NaAuBaTeSe (P2), -0.8% uniaxial strain along [010]; MACE-MPA-0 (machine-learned potential); volume: 33.9 Å³ per atom
Ca4MgTe3S2 (Imm2); MS-PBEl; volume: 28.6 Å³ per atom
CdHgZn2S4 (R3m), -1.5% uniaxial strain along [11-20]; GGA-PBEsol; volume: 21.9 Å³ per atom
Cd2HgZnSe4 (Cm), +0.8% biaxial strain in the (001) plane; r²SCAN; volume: 27.5 Å³ per atom
BaPd2Ge (R-3m); GGA-PBEsol; volume: 22.7 Å³ per atom
ScRh3B2 (P6/mmm); PET-OMat-S (machine-learned potential); volume: 12.7 Å³ per atom
BaSrZn2In2 (Cm); BEEF-vdW; volume: 29.7 Å³ per atom
Zr5SiN8 (R-3m); PBE0; volume: 12.6 Å³ per atom
SnGeSeTe (P4mm); MACE-MPA-0 (machine-learned potential); volume: 28.6 Å³ per atom
CuInTe2 (I-42d); HISS; volume: 30.2 Å³ per atom [measured: volume = 29.33 Å³/atom (diffraction)]
Al2CO (I-42d); LDA; volume: 10.8 Å³ per atom
Mg2Hf3ZrIn6 (I4mm); GGA-PBEsol; volume: 21.3 Å³ per atom
Ni8SnGe (C2/m); BEEF-vdW; volume: 13.5 Å³ per atom
MgZn3Hg2S5Se (Cm); r²SCAN; volume: 22.6 Å³ per atom
BaAl2O4 (P6322), +1.5% uniaxial strain along [1-100]; rigid-ion Morse (force field); volume: 14.8 Å³ per atom [measured: unstrained BaAl2O4 (P6322): volume = 14.82 Å³/atom (diffraction)]
MgY3O (Pm-3m); LDA; volume: 21.0 Å³ per atom
ScZrRuIr (F-43m); AM05; volume: 16.5 Å³ per atom
CoGa2Se4 (I-42m), +1.5% biaxial strain in the (001) plane; PET-OMat-S+D3(BJ) (machine-learned potential); volume: 23.7 Å³ per atom
bcc Na, -0.75% biaxial strain in the (111) plane; HISS (remark: doubtful: the k-mesh, or the interpolation on it, may be too coarse); volume: 38.2 Å³ per atom [measured: unstrained Na (Im-3m): volume = 37.71 Å³/atom (5 K, diffraction)]
VWIrNi (Pmmm); LDA; volume: 12.9 Å³ per atom
Al4PN2Sb (P-4m2); r²SCAN+SOC; volume: 16.1 Å³ per atom
Cs2AcLaSeS3 (Pm); r²SCAN; volume: 35.0 Å³ per atom
TaRu3 (I4/mmm); r²SCAN; volume: 14.6 Å³ per atom
K4IClBr2 (I-4); GGA-PBEsol; volume: 49.4 Å³ per atom
In4PAsSb2 (Pmm2), at 1.5 GPa; GGA-PBEsol; volume: 29.7 Å³ per atom
LaCaCu2Ga2 (P-3m1); r²SCAN; volume: 21.5 Å³ per atom
Co3Al2Ge2 (Immm); HSE; volume: 12.5 Å³ per atom
Al5P2As3 (I-4m2), at 3 GPa; PET-MAD-S 1.6 (machine-learned potential); volume: 21.1 Å³ per atom
GaN, +3% biaxial strain in the (11-20) plane; GFN1-xTB (tight binding); volume: 13.5 Å³ per atom [measured: unstrained GaN (P63mc): volume = 11.52 Å³/atom (diffraction)]
SnSi7 (Cm), +1.6% biaxial strain in the (001) plane; PET-OMat-S (machine-learned potential); volume: 22.5 Å³ per atom
HgScAu2Si2 (Amm2); r²SCAN+SOC; volume: 18.3 Å³ per atom
Al2BP3 (I-4m2); HSE; volume: 17.3 Å³ per atom